Calculated properties

Si2CSn (Fmm2), uniaxial [001] strain of +1% | PET-OMat-S (machine-learned potential) | cell volume per atom 19 Å³/atom
Pd3Lu (Pm-3m) | GGA-PBEsol | density 12.63 g/cm³ | mean NN distance 2.843 Å | unit-cell edge length a 4.020 Å | mean distance between the lutetium site and the 12 closest atoms 2.843 Å; vs measured: a = 4.036 Å (diffraction)